Simulation summary

At the PET-OMat-S (machine-learned potential) level, tetragonal B₂NP (space group P4̄m2) (67% unlike-species pairs, Pm ordering) shows an energy relative to the R3m ordering of -10.40 meV atom⁻¹.
At the DFT-PBEsol level, an ultrathin sheet of Hf₂ZrS₄Se₂ (uniaxial strain of +3.2% parallel to the shortest primitive vector) shows an E(ε) − E(0) of 8.681 meV atom⁻¹ and a 2D uniaxial stress σ (positive in tension) of 2.213 N/m.
At the DFT (LDA) level, orthorhombic potassium triselenide (space group Pnma) (in the K₂Te₃ lattice) shows a calculated minimum direct energy gap of 0.967 eV.
At the PET-MAD-S 1.6 (machine-learned potential) level, cuprite (cuprous oxide) (+3% uniaxial strain parallel to [111]) shows an atomic volume of 12.7 Å3/atom. Experiment gives unstrained Cu2O (Pn-3m) a volume of 12.97 Å³/atom (diffraction).
According to DFT-PBEsol, an ultrathin sheet of GeSb₂SeTe₃ (+1% equibiaxial in-plane strain) has a mean nearest-neighbour distance of 2.892 Å, a vertical distance between the top and bottom atoms of 10.72 Å, a distance from antimony to the closest atom in its first coordination shell of 2.760 Å and a distance from Sb to its farthest first-shell neighbor of 3.132 Å.
According to MACE-MPA-0 (machine-learned potential), beta-lithium nitride (space group P6₃/mmc) has an atomic volume of 8.6 Å3/atom. As measured, Li3N (P6/mmm) has a volume of 11.36 Å³/atom (diffraction).
According to DFT (r2SCAN), orthorhombic ordered PbS₀.₇₅Se₀.₂₅ (space group Pmmm) ((001) in-plane biaxial strain of -2.4%) has a distance from S to its farthest first-shell neighbor of 3.016 Å and a strain component in the direction normal to (001) of 1.872 %.
According to DFT (LDA), trigonal LuCoTeSe (space group P3m1) has a DOS within ~0.2 eV of EF of 0.713 states/eV per atom and a mean Fermi velocity ⟨vF⟩ of 3.331 10⁵ m/s.